formula  space group  case  theory  remark  result  lab value
MgCdSe2  I-42d  (110) surface, 8.5 Å film  DFT (PBEsol)  -  γ<sub>surf</sub> 0.41 J m⁻²  -
Ge<sub>2</sub>BiSbTeSe<sub>4</sub>  No. 8  -  MACE-MPA-0 (machine-learned potential)  doubtful: the cell and its end members may not have kept one structure  excess enthalpy over a mechanical mixture of Cm Ge<sub>2</sub>BiSbTe<sub>5</sub> and Cm Ge<sub>2</sub>BiSbSe<sub>5</sub> 7.589 meV/atom  -
Sn<sub>2</sub>STe (010) surface  No. 8  4.3 Å film  DFT (r2SCAN)  doubtful: it includes the strain energy of another functional's geometry  γ<sub>surf</sub> 0.10 J m⁻²  -
HfZrGe<sub>2</sub>O<sub>8</sub>  No. 119  -  hybrid DFT (HSE06)  -  calculated widest band gap in the vicinity of the Fermi level 6.005 eV; calculated HOMO-LUMO energy gap ΔE<sub>HL</sub> 6.005 eV  -
lanthanum oxide iodide  No. 129  -  HSE06@PBE  -  calculated band gap E<sub>g</sub> 5.17 eV  band gap 4.82 eV (powder, diffuse reflectance)
MgCdTe<sub>2</sub> (11-20) surface  No. 156  4.6 Å film  DFT (LDA)  doubtful: it includes the strain energy of another functional's geometry  γ<sub>surf</sub> 0.36 J m⁻²  -
CdBiS<sub>2</sub>Br (010) surface  No. 12  6.0 Å film  DFT (r2SCAN)  -  mean distance to the closest neighbouring atom 2.609 angstrom; film thickness measured between the outermost atomic centers 4.157 angstrom; smallest interatomic separation 2.437 angstrom  -
antifluorite diberyllium boride (110) surface  No. 225  9.7 Å film  DFT (PBE)  -  γ<sub>surf</sub> 2.12 J m⁻²  -
TaNbO<sub>4</sub>  No. 47  -  LAK  doubtful: it includes the strain energy of another functional's geometry  formation energy -2.80 eV atom⁻¹  -
Mg4ZnS5  C2/m  -  DFT (PBE)  -  lattice parameter a 12.19 angstrom; lattice parameter b 3.679 angstrom; cell length c 9.006 angstrom; mass density 3.048 g/cm³; mean distance to the closest neighbouring atom 2.587 angstrom; β angle of the conventional unit cell 119.4 deg  -
LiSr<sub>2</sub>Ge<sub>3</sub>  No. 58  -  DFT (r2SCAN)  -  calculated band gap E<sub>g</sub> 0.00 eV  -
AlBN<sub>2</sub> (11-20) surface  No. 156  7.1 Å film  LAK  -  ionization potential 5.15 eV  -
vanadium(IV) selenide  No. 164  two-dimensional crystal, 2 layers  DFT (PBEsol)  -  DOS near E<sub>F</sub> (about ±0.2 eV) 0.767 states/eV per atom; largest single-site spin moment (m<sub>max</sub>) 0.001 μB  -
HfTiGe<sub>2</sub>Si<sub>2</sub> (110) surface  No. 22  8.6 Å film  DFT (PBE)  -  DOS near E<sub>F</sub> (about ±0.2 eV) 0.620 states/eV per atom  -
zinc-blende AlAs  F-43m  neutral Al vacancy, 32-atom cell  PBE+D3(BJ)  doubtful: the moment doesn't fit the electron count, so bands are partly filled on this k-mesh  total spin magnetic moment of the cell 1.723 μB; largest single-site spin moment (m<sub>max</sub>) 0.120 μB  -
NaSi2N3  Cm  neutral N vacancy (3-fold site), 36-atom cell, from the pure elements  PET-OMat-S (machine-learned potential)  -  ΔE<sub>f</sub> 4.79 eV  -
GaAl<sub>3</sub>N<sub>4</sub>  No. 8  neutral lithium interstitial, 32-atom cell, from the pure elements  DFT (r2SCAN)  doubtful: it includes the strain energy of another functional's geometry  ΔE<sub>f</sub> 3.50 eV  -
W<sub>4</sub>S<sub>7</sub>Te  No. 156  neutral vacancy on the sulfur sublattice (site 7 of 7), 36-atom cell, from the pure elements  PBE+D3(BJ)  -  ΔE<sub>f</sub> 3.61 eV  -
Cd<sub>8</sub>TeSe<sub>7</sub>  No. 156  -  DFT (PBE)  -  volume per atom 30.5 Å^3/atom  -
GaAlN<sub>2</sub> (100) surface  No. 31  4.8 Å film  HSE06@PBE  -  electron affinity χ 3.59 eV  -
PdNi<sub>5</sub> (001) surface  No. 10  12.2 Å film  vdW-DF-cx  -  workfunction 5.05 eV  -
tellurium (001) surface  No. 221  16.0 Å film  DFT (PBEsol)  -  workfunction 4.65 eV  Te (P3121): work function 4.7 eV (contact potential)
TlCl  Fm-3m  neutral Tl vacancy, 32-atom cell  DFT (LDA)  doubtful  total spin magnetic moment of the cell 0.000 μB; largest single-site spin moment (m<sub>max</sub>) 0.000 μB  -
MgTiCu2  P4/mmm  (110) surface, 6.6 Å film  DFT (PBE)  doubtful  spin polarisation near the Fermi level 18.65 %  -